First-principles data

the gas-phase dissociative ionization e⁻ + MoMeCl → MoMe + Cl⁺ + 2 e⁻
functional: ωB97M-V//ωB97X-D3(BJ)
remark: not checked against measurements
E$_{th}$ (thermochemical, 0 K): 17.09 eV

gas-phase reaction MoOF4 + NH3 → MoOF3(NH2) + HF
functional: transition-state theory on r2SCAN-D4//PBE0-D3(BJ)
remark: not checked against measurements; the barrier from the reactants' complex may be much higher
log10 of the reaction frequency per molecule (s⁻¹) in 100 Pa of co-reactant at 200 °C: -5.9
log10 of the reaction frequency per molecule (s⁻¹) in 100 Pa of co-reactant at 300 °C: -4.4
log10 of the reaction frequency per molecule (s⁻¹) in 100 Pa of co-reactant at 400 °C: -3.3

β-ZrF4(-111), top Zr atom (originally bonded to 6 F) carrying 1 hfac (the surface has 1 F fewer), 1.80 nm² cell
functional: r2SCAN+rVV10
QTAIM charge of the Zr atom: 2.87 e
sum of the Bader charges of the ligands: -0.65 e
outward atomic displacement of Zr: 0.11 Å
shortest Zr–surface bond length: 2.12 Å
N$_b$(Zr–surface), remaining: 4

AlTa$_3$C$_2$ (No. 194)
functional: PBEsol
unit-cell edge length a: 3.0752 Å
lattice parameter c: 19.0997 Å
measured: a = 3.1, c = 19.2 Å (293 K, diffraction)

clean cobalt (0001) surface, reaction [C4H7O]* + HfCl4 → Cl* + [C4H7O]HfCl3* at a full inhibitor layer of butanal (bound by butanal → C4H7O* + ½ H2; 6.1 per nm²), less one molecule per cell,, supercell area of 1.47 nm²
functional: r2SCAN+rVV10
remark: not checked against measurements; the reference layer relaxed to a lower form; the top may be a constrained point on the way into the layer
ΔE$_{TS}$ (vs. separated reactants): 0.24 eV

methylated amorphous SiO$_2$ with 2.8 × 10¹⁴ Si-CH$_3$/cm² and 1.4 × 10¹⁴ OH/cm² (SiOCH model), reaction C8H18O3P* + H2 → OctPO3H2 + H* at a full inhibitor layer of octylphosphonic acid (bound by OctPO3H2 + OH* → PC8H18O3* + H2O; 0.7 per nm²), 1.45 nm² surface unit cell, gas-phase pressure of 10 Pa
functional: transition-state theory on rev-vdW-DF2//r2SCAN+rVV10
remark: r2SCAN+rVV10 missed its lab check on layers' densities and losses; crowded by its periodic images; one patch of a glass that a learned potential made; the slab may have a lower form
common logarithm of the net per-site reaction rate in s⁻¹ at 150 °C, competition from other reactions ignored: -14.2
common logarithm of the net per-site reaction rate in s⁻¹ at 250 °C, competition from other reactions ignored: -10.9
common logarithm of the net per-site reaction rate in s⁻¹ at 350 °C, competition from other reactions ignored: -8.7
common logarithm of the net per-site reaction rate in s⁻¹ at 450 °C, competition from other reactions ignored: -7.1

clean ruthenium (0001) surface, tricarbonyl(trimethylenemethane)ruthenium adsorbed on a full inhibitor layer of aniline (bound by aniline → C6H6N* + ½ H2; 1.9 per nm²), less one molecule per cell,, supercell area of 1.57 nm²
functional: transition-state theory on rev-vdW-DF2//r2SCAN+rVV10
remark: not checked against measurements; with estimated vibrations
k$_B$ T² d ln k$_{des}$/dT for molecular desorption at 250 °C: 3.41 eV
log10 of the rate coefficient for molecular desorption in s⁻¹ at 150 °C: -22.5
log10 of the rate coefficient for molecular desorption in s⁻¹ at 250 °C: -14.7
log10 of the rate coefficient for molecular desorption in s⁻¹ at 350 °C: -9.4

H-terminated Si(001)-(2×1) under −3.0% in-plane strain, reaction Ge2H6(g) + H* → GeH3* + GeH4(g) (exchange with a surface group; the two bonds swap partners) at a surface Si atom, surface supercell of 2.22 nm²
functional: r2SCAN+rVV10
remark: not checked against measurements; a lower path may exist
activation energy from the adsorbed state: 2.78 eV
relative energy of the transition state (zero = separated reactants): 2.49 eV
reverse activation energy from the adsorbed products: 2.80 eV
energetic span of the reaction path, desorption included (largest rise from any state to a later one): 2.78 eV

amorphous InZnO_x (In/Zn = 5/1), O atom (bonded to 2 In and 2 Zn; 3.46 Å from the defect) at interstitial H (charge +1; as a hydroxyl; nearest metals In at 2.6 Å, In at 2.7 Å, In at 2.7 Å, In at 2.8 Å and In at 3.0 Å)
functional: LAK on r2SCAN geometries
remark: such values missed their lab check; a learned potential made the glass
electric quadrupole coupling constant C_Q of the O-17 nucleus: -2.49 MHz

surface decomposition of SiHF* to SiF* + H* on the Si termination of Mo$_3$Si(110)
functional: optB88-vdW//rev-vdW-DF2
remark: not checked against measurements
reaction energy for separately adsorbed reactants and products: 0.30 eV

gaseous SiH(CF3), name: hydrido(trifluoromethyl)silicon
functional: ωB97X-D3(BJ)
Si–H separation: 1.513 Å
Si–C separation: 1.968 Å
C–Si–H angle: 90 deg

bare a-Al$_2$O$_3$, MoOCl4 adsorbed, supercell area of 1.11 nm²
functional: r2SCAN+rVV10
remark: one patch of a glass that a learned potential made; the adsorbed molecule has a nearly broken bond
closest approach of the molecule's Mo to any surface O atom: 1.92 Å
closest approach of the molecule's Cl to any surface Al atom: 2.20 Å
adsorption-induced elongation of the molecule's longest-stretched Mo-Cl bond: 20 %
net Bader charge on the adsorbed molecule: -0.39 e

gas-phase dissociation MoMe(CO)⁻ → MoMe⁻ + CO
functional: ωB97M-V//ωB97X-D3(BJ)
remark: not checked against measurements; a ground state's spin is unsure
energy of dissociation at 0 K: 1.14 eV

acid dissociation [HfF$_2$(OH)$_2$(H$_2$O)$_2$] ⇌ [HfF$_2$(OH)$_3$(H$_2$O)]⁻ + H⁺ in water
functional: ωB97M-V/SMD//B3LYP-D4 with 12 explicit outer waters
remark: this method missed its lab check; the method's mean absolute error on like measurements is 1.6 log units
pK_a at 25 °C: 3.4
standard Gibbs energy of reaction (Δ$_r$G°) at 25 °C: 19.2 kJ/mol

Ta-segregated Mo(110)/wz-AlN(000-1) coincidence interface, N-terminated, one impurity atom per 0.84 nm², near-coincidence match of 6:5 surface cells, in-plane rotation 19.5°, misfit accommodated by straining AlN 1.4% and -0.6%
functional: r2SCAN
remark: not checked against measurements; an idealized interface, with no sites tried inside the AlN; includes a transfer of charge that parted faces wouldn't have
ΔE$_{seg}$ (free surface) for a solute moving from a bulk Mo substitutional site onto the AlN fracture surface, negative if bound: -3.37 eV

monoclinic (P21/c) HfO2 with Y on 6.25% of the cation sites and Ta on 6.25% of the cation sites, stress-free, one quasi-random Hf28Y2Ta2O64 cell
functional: HSE06 on r2SCAN+rVV10 geometries
remark: not checked against measurements
computed VBM–CBM gap (counting any defect levels): 5.24 eV

fluorosilicate glass (SiOF) with 7% F (modelled as Si36F8O68), one He atom, at one cell's bottleneck, in a ring of 11 Si and 11 O atoms, centred 2.21 Å from the nearest atom of the undisturbed glass, closest contact He to O 2.42 Å
functional: transition-state theory on r2SCAN+rVV10
remark: not checked against measurements; the glass is a bond-switching model; uncertain by an order of magnitude or more; a real film may be far more permeable
cell-specific log10 permeability (mol/(m s Pa), dilute gas, T = 25 °C): -15.8
cell-specific log10 permeability (mol/(m s Pa), dilute gas, T = 200 °C): -14.7
cell-specific log10 permeability (mol/(m s Pa), dilute gas, T = 400 °C): -14.2
cell-specific log10 permeability (mol/(m s Pa), dilute gas, T = 900 °C): -13.6

OH-terminated a-MoO$_3$ (4.1 OH/nm²) as a model for molybdenum native oxide, reaction [C4H9O3P]H* + HfCl4 → [C4H9O3P]HfCl3* + HCl at a full inhibitor layer of butylphosphonic acid (bound by BuPO3H2 + OH* → PC4H10O3* + H2O; 3.4 per nm²), 1.46 nm² surface unit cell, gas-phase pressure of 10 Pa
functional: transition-state theory on rev-vdW-DF2//r2SCAN+rVV10
remark: not checked against measurements; a chelated product may be lower; from a constrained structure, not a true saddle; one patch of a glass that a learned potential made; with estimated vibrations
decadic logarithm of the reverse reaction rate constant, k in s⁻¹, at 250 °C: 10.4

freestanding (001)-oriented Hf$_{0.5}$Zr$_{0.5}$O$_2$ thin film 3 cation layers thick, cut from the ferroelectric orthorhombic Pca2_1 phase, polar axis along c, alternating Hf and Zr planes, 2 H$_2$O adsorbed on each surface and 1 H⁺ transferred from the positive to the negative surface per 26 Å² cell
functional: LDA on r2SCAN+rVV10 geometries
remark: not checked against measurements
surface energy γ (mean of both faces, relative to the crystal and free H2O at 0 K): -0.61 J m-2
formation energy relative to monoclinic P21/c bulk and gas-phase H$_2$O at 0 K: -292.4 meV per cation
bulk energy of the parent phase with respect to monoclinic P21/c bulk: 43.9 meV per cation
energy change per cell on H$_2$O uptake, relative to the bare film (negative if favourable): -10.020 eV

polar Pca2₁ phase of Hf$_{0.75}$Zr$_{0.25}$O$_2$ with 12.5 cat.% Al and compensating vacancies on 3.12% of O sites, zero stress, single Hf$_{21}$Zr$_7$Al$_4$O$_{62}$ SQS, single domain, axis 1 ∥ long axis, axis 3 ∥ P (fluorite reference)
functional: r2SCAN+rVV10
remark: not checked against measurements
elastic tensor component C$_{11}$: 270 GPa
elastic tensor component C$_{22}$: 370 GPa
elastic tensor component C$_{33}$: 350 GPa
elastic tensor component C$_{23}$: 124 GPa
elastic tensor component C$_{13}$: 69 GPa
elastic tensor component C$_{12}$: 114 GPa

graphite(0001) surface, one impact of a neutral 56 eV Ar atom, incident along the normal, aimed at a point 0.1 Å from the highest C atom, on a line that passes 0.10 Å from C at the top and 1.36 Å from C at the top, slab at 0 K
functional: r2SCAN molecular dynamics
remark: not checked against measurements; the total energy wasn't well conserved; one trajectory, not a mean
kinetic energy E$_k$ of Ar after scattering from the surface: 5.62 eV
scattered Ar energy normalized to its incident energy: 10.0 %

the gas-phase reaction SiBr2I2 → SiBr2 + I2
functional: ωB97M(2)//PBE0-D3(BJ)
remark: not checked against measurements
heat of reaction, ΔH, at 298 K: 278.6 kJ/mol

Cl-terminated Si(001)-(2×1) under +3.0% in-plane strain, reaction Sn (second layer) + Si (top layer) → Sn (top layer) + Si (second layer) (direct exchange between the top two layers; the two bonded atoms swap places directly, with no adatom or vacancy to help), surface supercell of 2.51 nm²
functional: transition-state theory on HSE06-D3(BJ)//r2SCAN+rVV10
remark: not checked against measurements
log10 of the rate constant in s⁻¹ at 400 °C: -12.5
log10 of the rate constant in s⁻¹ at 600 °C: -6.6
log10 of the rate constant in s⁻¹ at 800 °C: -2.8
log10 of the rate constant in s⁻¹ at 1000 °C: -0.3

gas-phase reaction MoCl5(SMe) → MoCl5 + SMe
functional: PBE0-D3(BJ)
Mo-S bond distance to the departing ligand in the reactant complex: 2.332 Å
total Mayer-Wiberg bond order to the leaving ligand: 1.14
relaxed stretching force constant of the bond being broken: 31 N/m
net Bader charge on the leaving group in the reactant: -0.06 e
ΔE$_{elec}$ for dissociation into unrelaxed fragments: 176 kJ/mol

a free-standing (-101) film of 3 cation layers cut from monoclinic (P21/c) HfO2, bare
functional: HSE06 on r2SCAN+rVV10 geometries
remark: not checked against measurements; the film left that phase as it relaxed, and what it became depends on the search
slab energy in excess of the bulk crystal divided by the total area of both surfaces: 1.283 J m-2
relative energy with the bulk monoclinic (P21/c) phase set to zero: 926.2 meV per cation
absolute vacuum-level difference between the two surfaces: 0.00 eV

gaseous MoO(OMe), name: methoxooxomolybdenum
functional: r2SCAN-D4//ωB97X-D3(BJ)
remark: not checked against measurements
IP_vert: 7.89 eV
adiabatic ionization energy: 7.75 eV
EA_vert: 0.66 eV
EA (adiabatic): 0.73 eV
anion VDE: 0.72 eV

reaction [MnF(H$_2$O)$_5$]²⁺(aq) + F⁻(aq) ⇌ [MnF$_2$(H$_2$O)$_4$]⁺(aq) + H$_2$O
functional: ωB97M-V/SMD//B3LYP-D4 with 12 explicit outer waters
remark: this method missed its lab check; the method's mean absolute error on like measurements is 1.8 log units
log10 of the stability constant at 25 °C: 6.0
standard Gibbs energy of reaction (Δ$_r$G°) at 25 °C: -34.1 kJ/mol

MoO(CH$_2$CHCHCH$_2$)(ads) → Mo(CH$_2$CHCHCH$_2$)(ads) + O(ads) on the Mo(110) surface
functional: harmonic transition-state theory on rev-vdW-DF2
remark: this method missed its lab check on barriers; close to its periodic image, so may depend on the cell's size; no saddle was found on the path
log10(k$_f$/s⁻¹) at 200 °C: 6.1
log10(k$_f$/s⁻¹) at 300 °C: 7.5
log10(k$_f$/s⁻¹) at 400 °C: 8.5

Ga$_2$O$_3$ (No. 12), β-Ga2O3 type, a > c > b, monoclinic angle 104°, [10-1] tension, other stress components relaxed
functional: r2SCAN
remark: past the first instability in r2SCAN
bond distance r_Ga–O (bond with the largest elongation, ε$_{tensile}$ = 10%): 2.277 Å
bond distance r_Ga–O (bond with the largest elongation, ε$_{tensile}$ = 10.6%): 2.339 Å
bond distance r_Ga–O (bond with the largest elongation, ε$_{tensile}$ = 11.2%): 2.430 Å
bond distance r_Ga–O (bond with the largest elongation, ε$_{tensile}$ = 12.5%): 2.643 Å

unimolecular decomposition SiHFClI⁻ → H⁻ + SiFClI in vacuum
functional: ωB97M-V//ωB97X-D3(BJ)
remark: not checked against measurements
energy of dissociation at 0 K: 3.88 eV

O vacancy near the amorphous Al$_2$O$_3$/amorphous InGaZn$_4$O$_7$ interface, at a depth of 3.0 Å in amorphous Al$_2$O$_3$ from interface 1, 3-fold coordinated by Al
functional: HISS
remark: one site in one model; one charge is only metastable; the defect moves or rebonds away from this site; includes a wider rearrangement of the stack; not converged with the cell's size; a lower structure may be missing; the same calculation in HSE06 missed its lab check
Fermi level above the amorphous InGaZn$_4$O$_7$ VBM at which charge states +2 and +1 have equal formation energy: 5.68 eV

Si2N2O (Cmc21), N on O's site next to a vacancy of O, charge +2, spin 1/2, about Cs symmetry, nucleus: Si with 1 O at 1.61 Å and 3 N at 1.70 to 1.75 Å, 4.18 Å from the atom with the most spin, mean of 2 alike
functional: HSE06
remark: the isotropic part lacks core polarization
²⁹Si isotropic hyperfine coupling constant: -3.59 MHz
anisotropic ²⁹Si hyperfine constant b (A∥ = a + 2b): -0.62 MHz